compound, space group, case, method, remark, result, lab value
rock salt yttrium(III) nitride, -, -0.8% uniaxial strain along [110], PET-OMat-S+D3(BJ) (machine-learned potential), -, volume per atom 14.3 Å³/atom, unstrained YN (Fm-3m): volume = 14.50 Å³/atom (diffraction)
SnCdSi2O6, No. 15, -, DFT-r2SCAN, -, volume per atom 12.9 Å³/atom, -
AuBS2, No. 156, -, DFT-r2SCAN, without LO-TO splitting, highest Γ-point phonon frequency 922 1/cm, -
tantalum zirconium titanium silicide TaZr2TiSi8, No. 38, -, PET-OMAD-S (machine-learned potential), -, volume per atom 15.2 Å³/atom, -
In2GaN3, Imm2, -, PET-MAD-S 1.6 (machine-learned potential), -, formation energy per atom -0.27 eV atom⁻¹, -
Sn3N4, I-43d, -, DFT-PBE, -, G_Hill 43.65 GPa; Hill Young's modulus EH 111.0 GPa; single-crystal elastic constant C11 107.1 GPa; single-crystal elastic constant C12 67.89 GPa; single-crystal elastic constant C44 73.93 GPa, "Sn3N4 (γ, spinel, Fd-3m): shear modulus = 64 GPa (nanoindentation)"
lanthanum gadolinium hydride LaGdH6, No. 166, -, PET-OMat-S (machine-learned potential), -, wavenumber of the lowest-lying optical phonon at the Brillouin zone centre (negative if imaginary) 51.80 1/cm, -
Na2Sr6BiSbO12, R-3, -, DFT-PBE, -, volume per atom 15.4 Å³/atom, -